Calculated properties

tetragonal strontium zirconium tin oxide (Sr₂ZrSnO₆) (P4/mcc, #124); RPBE; theoretical bandgap: 3.0 eV
tetragonal Ca₂ZnO₂Cl₂ (I4/mmm, #139), at 15 GPa; PBEsol; average volume per atom: 14 Å^3/atom
cubic iron nitride (Fe₄N) (P-43m, #215); PBE (remark: doubtful: it includes the strain energy of another functional's geometry); ΔHf: 0.3 eV/atom [observed: formation enthalpy = -11.1 kJ/mol (cubic, 298 K)]
monoclinic LiGaSiO₄ (C2/m, #12), at 4 GPa; r2SCAN (remark: doubtful); hole eff. mass (directional harmonic avg.): 1.725 m₀
hexagonal NiBNP (P-6m2, #187), biaxial ε∥ = +2.4%, (0001) plane; LDA; average volume per atom: 13 Å^3/atom
trigonal copper indium gallium oxide (Cu₂InGaO₄) (P-3m1, #164); SevenNet-l3i5 (machine-learned potential); average volume per atom: 13 Å^3/atom
rhombohedral scandium aluminum oxide (ScAlO₃) (R3c, #161), uniaxial strain ∥ [1-100]: +1%; r2SCAN; average volume per atom: 10 Å^3/atom [observed: unstrained ScAlO3 (Pnma): volume = 9.30 Å³/atom (diffraction)]
orthorhombic MnGe₃S₂Se₂ (Imm2, #44), biaxial ε∥ = +3%, (001) plane; MACE-MPA-0 (machine-learned potential); average volume per atom: 22 Å^3/atom
TlCuO (Cmme); PBEsol (remark: doubtful); cell length b: 8.536 Å; c-axis lattice parameter: 3.883 Å
trigonal MoVS₃Se (P3m1, #156), uniaxial strain ∥ [1-100]: +0.75%; vdW-DF2; density of states within about 0.2 eV of the Fermi energy: 0.180 states/eV per atom; near-EF spin polarization: -50.60 %; largest on-site spin moment: 0.932 μB
hexagonal Al₂SeS (P-6m2, #187); LDA; hole eff. mass (directional harmonic avg.): 0.477 m₀; Voigt–Reuss–Hill shear modulus: 19.65 GPa; polycrystalline Young's modulus (Hill): 49.36 GPa; elastic stiffness c11: 108.2 GPa; elastic stiffness c12: 28.10 GPa
orthorhombic Ga₅SbAs₆ (Pmm2, #25); PBEsol; average volume per atom: 24 Å^3/atom
triclinic calcium copper vanadium oxide (CaCuV₄O₁₂) (P-1, #2), biaxial ε∥ = +1.5%, (001) plane; PBE; cell parameter a: 5.507 Å; cell length b: 7.114 Å; c-axis lattice parameter: 7.216 Å; density: 3.225 g/cm3; ⟨dNN⟩: 1.765 Å; shortest center-to-vertex distance in the O coordination polyhedron: 1.635 Å
trigonal chromium titanium niobium nitride (CrTiNbN₃) (P3m1, #156); PET-OMat-S (machine-learned potential); frequency of the lowest Γ-point optical mode (negative values denote imaginary frequencies): 116.3 1/cm
hexagonal Nb₅CN₄ (P-6m2, #187); MACE-MPA-0 (machine-learned potential); average volume per atom: 11 Å^3/atom
monoclinic hafnium zirconium oxide (HfZrO₄) (Pc, #7), uniaxial strain ∥ [010]: -2%; MACE-MPA-0 (machine-learned potential); average volume per atom: 11 Å^3/atom
trigonal lanthanum yttrium lutetium oxide (La₂Y₂Lu₂O₉) (P3m1, #156); PBE; theoretical bandgap: 3.6 eV
In3Ga2AlAs6 (P3m1); PET-OMat-S+D3(BJ) (machine-learned potential); frequency of the lowest Γ-point optical mode (negative values denote imaginary frequencies): 27.66 1/cm
orthorhombic hafnium zirconium nitride (Hf₃ZrN₂) (Amm2, #38), biaxial ε∥ = -0.75%, (100) plane; PBE; average volume per atom: 15 Å^3/atom
Pt2NiCu3 (P-3m1); PBEsol; total magnetic moment per atom: 0.1 μB/atom
metacinnabar (HgS); MACE-MPA-0+D3(BJ) (machine-learned potential); average volume per atom: 26 Å^3/atom [observed: volume = 25.05 Å³/atom (diffraction)]
cubic intermetallic Au₃Cd (Fm-3m, #225); PBEsol; density of states within about 0.2 eV of the Fermi energy: 0.274 states/eV per atom
HfTi3O8 (Cm), +1% biaxial strain in the (100) plane; GFN1-xTB (tight binding); electron effective mass: 2.77 m₀
monoclinic Ge₈SSe₇ (Cm, #8); HSE06@PBE; theoretical minimum direct band gap: 1.514 eV